DFT results

* SnSSe (P2/m), +3% uniaxial strain along [001], other dimensions held: r²SCAN+D3(BJ)-ATM calculated smallest direct gap 1.443 eV
* Ba2 Ca1 O9 Ti3 (Amm2), +0.75% biaxial strain in the (001) plane: DFT (PBE) hole mass (harmonic mean over directions) 1.338 m_e, energy relative to the unstrained cell 1.309 meV/atom, mean in-plane stress, positive in tension 2.257 GPa
* hafnium oxysulfide (HfOS) (P2$_1$3): HSE06 hybrid DFT calculated smallest direct gap 4.729 eV
* B2 MgY: DFT (PBEsol) volume 27 Å³/atom; vs experiment: volume 27.65 Å³/atom (diffraction)
* ZrMoN2 (P-3m1): DFT-LDA density of states within about 0.2 eV of the Fermi level 0.316 states/eV per atom, mean Fermi velocity 3.708 10⁵ m/s
* As2 Au1 In1 (P4/mmm): DFT (PBEsol) lowest optical phonon at the zone centre (negative if imaginary) -78.56 cm⁻¹
* TaNbMo2O11 (R3m): DFT (PBE) (remark: doubtful: it includes the strain energy of another functional's geometry) energy of formation -2.3 eV/atom
* Mn1 Ni6 V1 (Pmm2), +4.5% shear strain between [010] and [100]: PW91 net moment 0.5 μB/atom
* In3 N8 Sc4 Y1 (Pm), +1.6% biaxial strain in the (001) plane, other dimensions held: DFT (PBEsol) mean electron mass 0.41 m_e
* C3 Ge1 Si4 (Amm2), +2.4% uniaxial strain along [010]: SevenNet-0 (machine-learned potential) energy relative to the unstrained cell 3.854 meV/atom, uniaxial stress, positive in tension 4.028 GPa
* lithium zirconium nitride (Li$_2$ZrN$_2$) (P-3m1): DFT (PBEsol) (remark: without LO-TO splitting) top optical phonon 628 cm-1
* S6 Ta1 Ti1 Zr1, 2D sheet: MACE-MPA-0 (machine-learned potential) energy of formation -1.3 eV/atom
* C1 O4 Si1 (F-43m): PBEsol+U calculated band gap 5.8 eV
* barium indium tantalate (Ba$_2$InTaO$_6$) (P4/mmm), -1.5% biaxial strain in the (110) plane: DFT (PBEsol) (remark: doubtful) hole mass (harmonic mean over directions) 0.618 m_e
* γ-trisilicon tetranitride, -0.75% biaxial strain in the (001) plane: r2SCAN meta-GGA (remark: doubtful) hole mass (harmonic mean over directions) 0.857 m_e
* Mo1 O9 W2 (Cmmm), -2.4% uniaxial strain along [010]: DFT (PBEsol) calculated smallest direct gap 0.992 eV
* Pd1 Si2 Ti1 (Pmc2$_1$), +0.5% biaxial strain in the (100) plane: r2SCAN meta-GGA density of states within about 0.2 eV of the Fermi level 0.372 states/eV per atom
* Ba1 O3 Pb1 Zn1 (Imm2), at 2.5 GPa: DFT (PBE) volume 17 Å³/atom
* ordered In$_{0.75}$Ga$_{0.25}$As (P-43m), +0.8% uniaxial strain along [111]: MACE-MPA-0 (machine-learned potential) volume 28 Å³/atom
* WMoO6 (P21): DFT (PBEsol) (remark: doubtful) mean electron mass 0.48 m_e
* Fe1 La1 Ni4 (P-6m2), -1.2% biaxial strain in the (11-20) plane: DFT (PBEsol) density of states within about 0.2 eV of the Fermi level 1.018 states/eV per atom, spin polarisation near the Fermi level -54.59 %, largest spin moment on one atom 2.518 μB, energy relative to the unstrained cell 3.324 meV/atom, mean in-plane stress, positive in tension -3.140 GPa; vs experiment: unstrained Fe1 La1 Ni4 (alloy, P6/mmm): ordered moment 2.11 μB (for Fe, 20 K, neutron powder diffraction)
* Al1 Ga1 In1 N3 (P3m1), +0.75% biaxial strain in the (0001) plane: DFT (PBE) mean electron mass 0.15 m_e
* As1 S1 Se2 Tl3 (Cm): HSE06@PBE calculated band gap 0.8 eV
* zinc-blende ZnS, +0.5% uniaxial strain along [110]: Stillinger-Weber (force field) energy relative to the unstrained cell 0.091 meV/atom, uniaxial stress, positive in tension 0.294 GPa
* Pb3 S4 Zn1 (R-3m), at 2 GPa: PBE+D3 volume 23 Å³/atom
* anatase hafnium dioxide: GW (G0W0@PBEsol) calculated smallest direct gap 6.760 eV; vs experiment: HfO2 (monoclinic, P21/c): smallest direct gap 5.61 eV (powder, 300 K, diffuse reflectance)
* C4 Mo3 Si1 (P-43m): DFT (PBEsol) energy of formation 0.5 eV/atom
* B1 Ga1 N1 P1 (P-6m2): PBE+D3(BJ) volume 15 Å³/atom
* karrooite (MgTi2O5) (Cmcm), at 5 GPa: BLYP hole mass (harmonic mean over directions) 1.045 m_e
* S5 Se1 Sn2 Ti1 (P3m1): r²SCAN+D3(BJ) energy of formation -0.9 eV/atom
* LaPt5 (P6/mmm): DFT (PBEsol) density of states within about 0.2 eV of the Fermi level 0.716 states/eV per atom
* rock-salt silver monobromide (Fm-3m), started as rocksalt: r²SCAN+D3(BJ)+SOC shear modulus (Hill average) 10.69 GPa, Young's modulus (Hill average) 29.90 GPa, elastic constant C11 75.04 GPa, elastic constant C12 36.16 GPa, elastic constant C44 7.00 GPa, Poisson's ratio (Hill average) 0.399; vs experiment: shear modulus 8.78 GPa (rock salt, single crystal, 300 K, Hill average of measured single-crystal constants, ultrasonic pulse), Young's modulus 24.7 GPa, C11 56.3 GPa (bromyrite, single crystal, 299 K), C12 33 GPa (rock-salt, single crystal, 300 K), C44 7.24 GPa (NaCl type, single crystal, 300 K), Poisson's ratio 0.399 (rock salt, single crystal, 300 K, Hill average of measured single-crystal constants, ultrasonic pulse)